First-principles data

PBEsol gives GePbCSn [P3m1] (-1.5% biaxial strain in the (0001) plane) a cell length a of 3.927 Å, a unit-cell parameter c of 6.789 Å, a ρ of 7.520 g/cm^3, a nearest-neighbor distance averaged over all atoms of 2.324 Å, a d_min(Ge–first shell) of 2.554 Å and a maximum first-shell bond length around germanium of 2.730 Å.
PBE predicts that GeSi2O6 [No. 5] (+1.5% biaxial strain in the (010) plane) has a cell length a of 8.935 Å, a unit-cell parameter b of 4.977 Å, a unit-cell parameter c of 5.669 Å, a ρ of 2.961 g/cm^3, a nearest-neighbor distance averaged over all atoms of 1.657 Å and a d_min(O–first shell) of 1.638 Å.
PBEsol predicts that Al4P3As [No. 38] has a cell length a of 3.909 Å, a unit-cell parameter b of 15.63 Å, a unit-cell parameter c of 11.05 Å, a ρ of 2.712 g/cm^3 and a nearest-neighbor distance averaged over all atoms of 2.382 Å.
r²SCAN gives Ni2SnBi [No. 187] (at 4 GPa) a cell length a of 3.977 Å, a unit-cell parameter c of 15.30 Å, a ρ of 10.58 g/cm^3, a nearest-neighbor distance averaged over all atoms of 2.564 Å, a d_min(Sn–first shell) of 2.583 Å and a maximum first-shell bond length around tin of 2.630 Å.
r²SCAN gives LiZnAuSn [No. 216] (at 6 GPa) a cell length a of 6.394 Å, a ρ of 9.857 g/cm^3, a nearest-neighbor distance averaged over all atoms of 2.769 Å, a d_min(Sn–first shell) of 2.769 Å, a maximum first-shell bond length around tin of 2.769 Å and a relative volume variation of -6.335 %.
r²SCAN gives K2ZrWO6 [No. 123] (at 12 GPa) a cell length a of 3.960 Å, a unit-cell parameter c of 7.986 Å, a ρ of 5.957 g/cm^3, a nearest-neighbor distance averaged over all atoms of 2.095 Å, a d_min(K–first shell) of 2.761 Å and a maximum first-shell bond length around potassium of 2.864 Å.
PBE predicts that Pb3ZrTi2O9 [No. 25] has a cell length a of 3.954 Å, a unit-cell parameter b of 11.77 Å, a unit-cell parameter c of 4.627 Å, a ρ of 7.345 g/cm^3 and a nearest-neighbor distance averaged over all atoms of 2.024 Å.
PBEsol gives Rh5B4 [No. 194] (+1% uniaxial strain along [11-20]) a cell length a of 3.319 Å, a unit-cell parameter c of 19.95 Å, a ρ of 9.679 g/cm^3, a nearest-neighbor distance averaged over all atoms of 2.114 Å, a d_min(Rh–first shell) of 2.066 Å and a maximum first-shell bond length around rhodium of 2.287 Å. Experimentally, unstrained Rh5B4 (hexagonal, P63/mmc) has a = 3.306, c = 20.394 Å and a density of 9.6 g/cm³ (theoretical density).
PBE gives TaNBr [No. 65] (at 6 GPa) a cell length a of 6.691 Å, a unit-cell parameter b of 9.531 Å, a unit-cell parameter c of 3.149 Å, a ρ of 9.090 g/cm^3, a nearest-neighbor distance averaged over all atoms of 2.221 Å and a mean distance between the Ta site and its first-shell neighbors of 2.047 Å.
PBEsol gives Ba2TiSnO6 [No. 25] (+1% biaxial strain in the (010) plane) a cell length a of 4.095 Å, a unit-cell parameter b of 8.017 Å, a unit-cell parameter c of 4.144 Å, a ρ of 6.558 g/cm^3, a nearest-neighbor distance averaged over all atoms of 2.139 Å and a d_min(Sn–first shell) of 2.047 Å.
PBEsol predicts that Heusler Ni2MnSn [Fm-3m] has a cell length a of 5.962 Å, a ρ of 9.123 g/cm^3 and a nearest-neighbor distance averaged over all atoms of 2.581 Å. When it is measured, a = 6.05 Å (L2_1 Heusler).
r²SCAN gives BaMgTe2O7 [No. 40] (-3% uniaxial strain along [100]) a cell length a of 5.406 Å, a unit-cell parameter b of 15.49 Å, a unit-cell parameter c of 7.347 Å, a ρ of 5.709 g/cm^3, a nearest-neighbor distance averaged over all atoms of 1.981 Å and a d_min(O–first shell) of 1.845 Å. In experiments on BaMgTe2O7 (Ama2), a = 5.558, b = 15.215, c = 7.307 Å (296 K, diffraction, on the paper's own axes).
PBE predicts that HfW3Mo2N6 [No. 12] (at 2 GPa) has a cell length a of 14.91 Å, a unit-cell parameter b of 2.893 Å, a unit-cell parameter c of 5.780 Å, a ρ of 13.40 g/cm^3, a nearest-neighbor distance averaged over all atoms of 2.183 Å and a d_min(Mo–first shell) of 2.170 Å.
PBE predicts that Sn4GeSi3 [No. 6] (-1% uniaxial strain along [010]) has a cell length a of 7.488 Å, a unit-cell parameter b of 4.246 Å, a unit-cell parameter c of 7.540 Å, a ρ of 4.647 g/cm^3, a nearest-neighbor distance averaged over all atoms of 2.565 Å and a d_min(Si–first shell) of 2.442 Å.
r²SCAN predicts that SiPb [No. 186] (at 2 GPa) has a cell length a of 4.316 Å, a unit-cell parameter c of 7.112 Å, a ρ of 6.811 g/cm^3, a nearest-neighbor distance averaged over all atoms of 2.648 Å and a ⟨dNN⟩ (Pb site, 4-fold coordination) of 2.651 Å.
PBEsol gives Ga2ScAlO6 [No. 1] a cell length a of 6.159 Å, a unit-cell parameter b of 6.329 Å, a unit-cell parameter c of 6.652 Å, a ρ of 4.733 g/cm^3, a nearest-neighbor distance averaged over all atoms of 1.856 Å and a d_min(Al–first shell) of 1.765 Å.
PBEsol gives SnSi7 [No. 156] (+1% biaxial strain in the (0001) plane) a cell length a of 3.955 Å, a unit-cell parameter c of 12.96 Å, a ρ of 2.984 g/cm^3, a nearest-neighbor distance averaged over all atoms of 2.389 Å, a d_min(Sn–first shell) of 2.512 Å and a maximum first-shell bond length around tin of 2.591 Å.
PBE+D3(BJ) predicts that ZrTiS4 [P-3m1] (+3% biaxial strain in the (0001) plane) has a cell length a of 3.613 Å, a unit-cell parameter c of 11.06 Å, a ρ of 3.551 g/cm^3, a nearest-neighbor distance averaged over all atoms of 2.510 Å, a d_min(Zr–first shell) of 2.551 Å and a maximum first-shell bond length around zirconium of 2.551 Å.
PBE gives Ta3VO10 [Amm2] (+0.75% biaxial strain in the (100) plane) a cell length a of 7.072 Å, a unit-cell parameter b of 7.160 Å, a unit-cell parameter c of 9.417 Å, a ρ of 5.249 g/cm^3, a nearest-neighbor distance averaged over all atoms of 1.834 Å and a d_min(V–first shell) of 1.736 Å.
LDA predicts that Nb6Zn7 [No. 166] has a cell length a of 4.972 Å, a unit-cell parameter c of 26.85 Å, a ρ of 8.797 g/cm^3, a nearest-neighbor distance averaged over all atoms of 2.556 Å, a d_min(Zn–first shell) of 2.448 Å and a maximum first-shell bond length around zinc of 2.931 Å.
PBE predicts that In3V3N8 [Pm] (+3.6% biaxial strain in the (001) plane) has a cell length a of 8.430 Å, a unit-cell parameter b of 3.459 Å, a unit-cell parameter c of 8.163 Å, a ρ of 4.711 g/cm^3, a nearest-neighbor distance averaged over all atoms of 1.893 Å and a d_min(N–first shell) of 1.713 Å.
PBE predicts that Cu2InGaSe4 [No. 121] (+1.5% uniaxial strain along [001]) has a cell length a of 5.755 Å, a unit-cell parameter c of 11.67 Å, a ρ of 5.391 g/cm^3, a nearest-neighbor distance averaged over all atoms of 2.475 Å, a d_min(In–first shell) of 2.653 Å and a maximum first-shell bond length around indium of 2.653 Å.
PBE gives SnGeSi6 [No. 111] (+1.5% uniaxial strain along [110]) a cell length a of 5.683 Å, a unit-cell parameter c of 5.621 Å, a ρ of 3.292 g/cm^3, a nearest-neighbor distance averaged over all atoms of 2.426 Å, a d_min(Ge–first shell) of 2.441 Å and a maximum first-shell bond length around germanium of 2.452 Å.
PBE predicts that Ba2LaTaO6 [R-3] has a cell length a of 6.199 Å, a unit-cell parameter c of 14.94 Å, a ρ of 6.917 g/cm^3 and a nearest-neighbor distance averaged over all atoms of 2.205 Å.
PBE+U gives LaMnF6 [No. 132] a cell length a of 5.128 Å and a unit-cell parameter c of 8.435 Å.
PBEsol predicts that ScMg2Se3F [No. 187] (+1.5% biaxial strain in the (0001) plane) has a cell length a of 3.845 Å, a unit-cell parameter c of 10.10 Å, a ρ of 4.489 g/cm^3, a nearest-neighbor distance averaged over all atoms of 2.573 Å, a d_min(Sc–first shell) of 2.220 Å and a maximum first-shell bond length around scandium of 2.220 Å.
PBEsol gives Fe2CoNi2 [I4mm] (-1.2% uniaxial strain along [001]) a cell length a of 2.439 Å, a unit-cell parameter c of 17.88 Å, a ρ of 8.996 g/cm^3, a nearest-neighbor distance averaged over all atoms of 2.431 Å, a d_min(Co–first shell) of 2.419 Å and a maximum first-shell bond length around cobalt of 2.517 Å.
PBE+D3(BJ) predicts that WMo3S8 [No. 8] (+1% uniaxial strain along [010]) has a cell length a of 12.10 Å, a unit-cell parameter b of 3.185 Å, a unit-cell parameter c of 10.90 Å, a ρ of 5.818 g/cm^3, a nearest-neighbor distance averaged over all atoms of 2.398 Å and a d_min(W–first shell) of 2.396 Å.
PBEsol gives tetragonal BaNi2As2 [No. 139] (-1.5% uniaxial strain along [001]) a cell length a of 4.073 Å, a unit-cell parameter c of 11.58 Å, a ρ of 6.994 g/cm^3, a nearest-neighbor distance averaged over all atoms of 2.539 Å, a d_min(Ni–first shell) of 2.330 Å and a maximum first-shell bond length around nickel of 2.330 Å. Experiment gives unstrained BaNi2As2 (I4/mmm) a = 4.144, c = 11.656 Å (single crystal, 250 K, single-crystal X-ray diffraction).
PBE gives cotunnite-type BaI2 (+4.5% biaxial strain in the (001) plane) a cell length a of 9.395 Å, a unit-cell parameter b of 5.688 Å, a unit-cell parameter c of 10.50 Å, a ρ of 4.630 g/cm^3, a nearest-neighbor distance averaged over all atoms of 3.511 Å and a d_min(I–first shell) of 3.502 Å. In the lab, BaI2 (Pnma) shows a = 8.922, b = 5.304, c = 10.695 Å (quoted from Brackett et al., on the paper's own axes). In the lab, unstrained BaI2 (C23, Pnma) shows a density of 5.15 g/cm³.
rev-vdW-DF2 gives ZrWSn2S4 [No. 187] (+1.5% biaxial strain in the (0001) plane) a cell length a of 3.394 Å, a unit-cell parameter c of 18.13 Å, a ρ of 5.884 g/cm^3, a nearest-neighbor distance averaged over all atoms of 2.537 Å, a d_min(Zr–first shell) of 2.559 Å and a maximum first-shell bond length around zirconium of 2.559 Å.
PBE gives MnFeCo2Pt2Ni2 [P4/mmm] (+1.2% biaxial strain in the (001) plane) a cell length a of 3.821 Å, a unit-cell parameter c of 13.89 Å, a ρ of 12.05 g/cm^3, a nearest-neighbor distance averaged over all atoms of 2.522 Å, a d_min(Mn–first shell) of 2.529 Å and a maximum first-shell bond length around manganese of 2.702 Å.